Measurements on unstrained GaN (P63mc) find a highest zone-centre phonon of 692 cm⁻¹ (300 K, inelastic x-ray scattering). At the PBEsol+D3(BJ) level, GaN (biaxially strained by +2.4% in the (10-10) plane) (remark: without LO-TO splitting) shows a top zone-centre optical mode of 656 cm-1.

At the DFT (PBE) level, monoclinic InAu$_7$O$_4$ [No. 12] (biaxially strained by +2% in the (100) plane) shows a calculated E$_g$^dir of 0.631 eV.

According to WC, tetragonal KLiTe [No. 129] (biaxially strained by +1.5% in the (001) plane) (remark: doubtful) has a harmonic mean of the directional hole effective masses of 0.623 m0.

According to PBE+U, triclinic Li$_3$Mn$_3$AgO$_6$ [No. 1] has a largest on-site spin moment of 4.540 Bohr magnetons.

At the r2SCAN meta-GGA level, monoclinic NaLiBi$_2$Hf$_4$O$_{12}$ [No. 6] shows a formation enthalpy of -3.0 eV/atom.

At the DFT (PBE) level, monoclinic Bi$_5$SbAs$_6$ [No. 8] (in the Sn$_5$SbAs$_6$ lattice) shows a ⟨d$_{NN}$⟩ of 2.760 angstrom and a ⟨d$_{NN}$⟩ (Bi site, 5-fold coordination) of 2.987 angstrom.

At the DFT-LDA level, orthorhombic MnB$_4$ [No. 71] (ferromagnetic) shows a net spin moment of 0.1 Bohr magnetons per atom.

According to SevenNet-0 (machine-learned potential), Sc2InAlO6 [P-6m2] has a bulk modulus of 170 GPa.

According to LAK, tetragonal Hf$_4$CN$_2$ [No. 139] (remark: doubtful: it includes the strain energy of another functional's geometry) has a formation enthalpy of -1.4 eV/atom.

At the DFT (PBE) level, rhombohedral SnGe [No. 166] (biaxially strained by +2% in the (0001) plane) shows a D(E) averaged from about 0.2 eV below to about 0.2 eV above E$_F$ of 0.182 states/eV per atom and a Fermi velocity averaged over the Fermi surface of 4.882 10⁵ m/s.

At the PET-OMAD-S (machine-learned potential) level, orthorhombic MgCd$_2$SSe$_2$ [No. 44] shows a bulk modulus of 52 GPa.

At the DFT (PBE) level, orthorhombic Ca$_3$ZnF$_8$ [No. 65] (remark: without LO-TO splitting) shows a top zone-centre optical mode of 393 cm-1.

According to DFT (PBEsol), cubic SnSi [No. 216] (biaxially strained by -3% in the (111) plane) has a min. optical phonon freq. at Γ (imag. as negative) of 354.5 cm-1.

At the RPBE+SOC level, Pt3PdSi4 [Pm] (+1.5% uniaxial strain along [100]) shows a D(E) averaged from about 0.2 eV below to about 0.2 eV above E$_F$ of 0.247 states/eV per atom.

According to DFT (PBEsol), CuAu-ordered InGaSb$_2$ (biaxially strained by -1% in the (001) plane) (remark: without LO-TO splitting) has a top zone-centre optical mode of 205 cm-1.

In the lab, Ag2Se (P212121) shows a volume of 19.86 Å³/atom (290 K, diffraction). According to MACE-MPA-0 (machine-learned potential), tetragonal Ag$_2$Se [No. 139] (remark: doubtful) has a mean atomic volume of 22 A^3/atom.

At the DFT (PBEsol) level, monoclinic Cu$_4$In$_3$AlO$_8$ [No. 10] shows a D$_{calc}$ of 6.151 g/cm3, a ⟨d$_{NN}$⟩ of 1.899 angstrom, a lattice constant a of 5.562 angstrom, a b-axis lattice constant of 3.182 angstrom, a c-axis lattice parameter of 11.50 angstrom and an interaxial angle β in the conventional cell of 90.41 °.

Measurements on unstrained HgS (cubic, F-43m) find a C12 of 62.2 GPa. Measurements on unstrained HgS (β, F-43m) find a C11 of 81.3 GPa (300 K) and a C44 of 26.4 GPa (300 K). According to PET-OMat-S (machine-learned potential), β-HgS [F-43m] (on the lattice of CdS) has a shear modulus (VRH average) of 17.61 GPa, a Hill-averaged Young's modulus of 47.99 GPa, an elastic stiffness constant C$_{11}$ of 70.73 GPa, an elastic stiffness constant C$_{12}$ of 51.85 GPa, an elastic stiffness constant C$_{44}$ of 26.70 GPa and a Voigt-Reuss-Hill Poisson ratio ν$_{VRH}$ of 0.362.

According to HSE06@PBE, ZrSi2O6 [C222] (-2% uniaxial strain along [100]) has a calculated band gap of 6.7 eV.

According to DFT (PBEsol), trigonal HfSi$_3$C$_2$Ge$_2$ [No. 156] has a D(E) averaged from about 0.2 eV below to about 0.2 eV above E$_F$ of 0.291 states/eV per atom.

According to PET-OMAD-S+D3(BJ) (machine-learned potential), monoclinic CaMgCl$_4$ [No. 12] has a bulk modulus of 23 GPa.

Experimentally, Al (Fm-3m) has a shear modulus of 26.1 GPa and a Young's modulus of 70 GPa (bulk). According to PET-MAD-S 1.6 (machine-learned potential), hcp Al [No. 194] has a shear modulus (VRH average) of 30.12 GPa, a Hill-averaged Young's modulus of 80.92 GPa, an elastic stiffness constant C$_{11}$ of 148.2 GPa, an elastic stiffness constant C$_{12}$ of 75.09 GPa, an elastic stiffness constant C$_{13}$ of 43.35 GPa and an elastic stiffness constant C$_{33}$ of 155.7 GPa.

At the r2SCAN meta-GGA level, rhombohedral B$_2$NSb [No. 160] shows a D$_{calc}$ of 5.351 g/cm3, a ⟨d$_{NN}$⟩ of 1.787 angstrom, a lattice constant a of 3.252 angstrom, a c-axis lattice parameter of 16.00 angstrom and a ⟨d$_{NN}$⟩ (N site, 4-fold coordination) of 1.837 angstrom.

At the DFT (PBEsol) level, tetragonal Ba$_2$HfZrO$_6$ [No. 123] (at p = 6 GPa) shows a min. optical phonon freq. at Γ (imag. as negative) of 89.33 cm-1, a mean electronic dielectric constant ε$_∞$ of 4.838, a directionally averaged long-wavelength refractive index of 2.200 and an optical anisotropy Δn (n$_e$ − n$_o$) of -0.001.

At the DFT (PBE) level, monoclinic MgCd$_2$ZnO$_4$ [No. 6] (remark: doubtful: it includes the strain energy of another functional's geometry) shows a formation enthalpy of -1.5 eV/atom.

When FePO4 (P3121) is measured, the formation enthalpy is -1267 kJ/mol, or -2.189 eV/atom (α, 298 K). According to r2SCAN meta-GGA, α-quartz-type FePO$_4$ (remark: not the ground state) has a formation enthalpy of -2.1 eV/atom.

At the DFT (PBE) level, trigonal Mg$_8$S$_4$Se$_3$Te [No. 156] shows a CBM effective mass of 0.23 m0.

At the HSE06@PBE level, trigonal PbSi$_2$C$_3$ [No. 156] shows a calculated E$_g$^dir of 2.135 eV.

At the DFT (PBEsol) level, trigonal GaAlN$_2$ [No. 156] (biaxially strained by +1% in the (0001) plane) shows a strain perpendicular to the (0001) plane of -0.514 %.

According to DFT (PBE), rhombohedral CoNi$_2$Cu$_2$ [No. 160] (biaxially strained by -1% in the (0001) plane) has a calculated band gap of 0.0 eV.

At the MACE-MPA-0 (machine-learned potential) level, hexagonal Li$_6$CS [No. 187] (biaxially strained by +3% in the (0001) plane) shows a mean atomic volume of 13 A^3/atom.

When unstrained ZnCO3 (R-3c) is measured, the static permittivity is 9.58 (powder, coaxial line at 900 MHz). According to DFT (PBEsol), smithsonite (ZnCO$_3$) (biaxially strained by -0.8% in the (0001) plane) has a static dielectric constant κ of 10.